BaRh2Si2 (Fddd) by DFT-HSE06 -> calculated band-gap energy 0.0 eV
monoclinic CaMo2O2(PO4)2 (C2/c, no. 15) by r²SCAN+U -> calculated band-gap energy 1.4 eV
tetragonal Fr2AgF8 (I4/mmm, no. 139) by DFT-HSE06 -> calculated band-gap energy 2.4 eV
monoclinic Li4CrNbO6 (C2, no. 5) by DFT-HSE06 -> calculated band-gap energy 4.3 eV
rhombohedral RbLi2Au2Sb2 (R-3m, no. 166) by r²SCAN+rVV10 -> calculated band-gap energy 0.0 eV
CuCd2InSe4 (Cm) by DFT-HSE06 -> calculated band-gap energy 0.7 eV; vs experiment: CuCd2InSe4 (alloy, F-43m): band gap = 1.05 eV
trigonal NiSiF6 (nickel hexafluorosilicate) (P-31c, no. 163) by r²SCAN+U -> calculated band-gap energy 5.4 eV
hexagonal Ba2CuZn2P3 (P63/mmc, no. 194) by DFT-r2SCAN -> calculated band-gap energy 0.1 eV
tetragonal Ca2Pt4AlGe3 (P-4m2, no. 115) by DFT-r2SCAN -> calculated band-gap energy 0.0 eV
tetragonal Ca4Al6WO16 (I-4, no. 82) by DFT-r2SCAN -> calculated band-gap energy 4.6 eV
monoclinic Rb2YAcSe4 (P2/m, no. 10) by DFT-HSE06 -> calculated band-gap energy 3.0 eV
monoclinic K3BiBr6 (P21/c, no. 14) by DFT-HSE06 -> calculated band-gap energy 4.4 eV